{"compound": "monoclinic FePTe", "space_group": "P21/c, #14", "method": "HSEsol", "average volume per atom [Å³ per atom]": 15.8}
{"compound": "La6Al2NO", "space_group": "Fm-3m", "method": "DFT-PBEsol", "average volume per atom [Å³ per atom]": 24.9}
{"compound": "rhombohedral NaMnCl3", "space_group": "R-3, #148", "system": "(11-20) plane strained biaxially by -3%", "method": "DFT-PBEsol", "average volume per atom [Å³ per atom]": 22.0, "observed": "unstrained NaMnCl3 (R-3): volume = 23.36 Å³/atom (diffraction)"}
{"compound": "In2AsSb", "space_group": "R-3m", "method": "DFT-PBEsol", "average volume per atom [Å³ per atom]": 25.0}
{"compound": "Cd3ZnSTe3", "space_group": "P3m1", "method": "Stillinger-Weber (force field)", "average volume per atom [Å³ per atom]": 30.1}
{"compound": "rhombohedral Ni3C", "system": "(10-10) plane strained biaxially by +1%", "method": "SG4", "average volume per atom [Å³ per atom]": 9.6}
{"compound": "triclinic AgTeO", "space_group": "P1, #1", "method": "r2SCAN-L", "average volume per atom [Å³ per atom]": 20.5}
{"compound": "orthorhombic Ga2Al2As3Sb", "space_group": "Cmm2, #35", "method": "GFN1-xTB (tight binding)", "average volume per atom [Å³ per atom]": 23.9}
{"compound": "PtNi2Si4", "space_group": "R-3m", "system": "at 6 GPa", "method": "DFT (r2SCAN)", "average volume per atom [Å³ per atom]": 13.1}
{"compound": "tetragonal Zr2PdAu3", "space_group": "P4mm, #99", "method": "hybrid DFT (HSE06)", "average volume per atom [Å³ per atom]": 18.2}
{"compound": "rhombohedral Pb5S2Se2Te", "space_group": "R3m, #160", "method": "PET-OMat-S (machine-learned potential)", "average volume per atom [Å³ per atom]": 29.8}
{"compound": "AgNbO3", "space_group": "R-3c", "method": "CHGNet 0.3.0 (machine-learned potential)", "average volume per atom [Å³ per atom]": 12.6, "observed": "AgNbO3 (Pbcm): volume = 12.15 Å³/atom (292 K, diffraction)"}
{"compound": "trigonal HfNb3C2P2", "space_group": "P3m1, #156", "method": "hybrid DFT (HSE06)", "average volume per atom [Å³ per atom]": 13.7}
{"compound": "tetragonal Hg3Zn2Te5", "space_group": "I-4m2, #119", "system": "-1.2% axial strain in the [001] direction", "method": "DFT-PBEsol", "average volume per atom [Å³ per atom]": 31.7}
{"compound": "hexagonal MoRh5", "space_group": "P-62m, #189", "method": "DFT (r2SCAN)", "average volume per atom [Å³ per atom]": 13.9}
{"compound": "orthorhombic TaIr2Au", "space_group": "Immm, #71", "method": "DFT (r2SCAN)", "average volume per atom [Å³ per atom]": 15.6}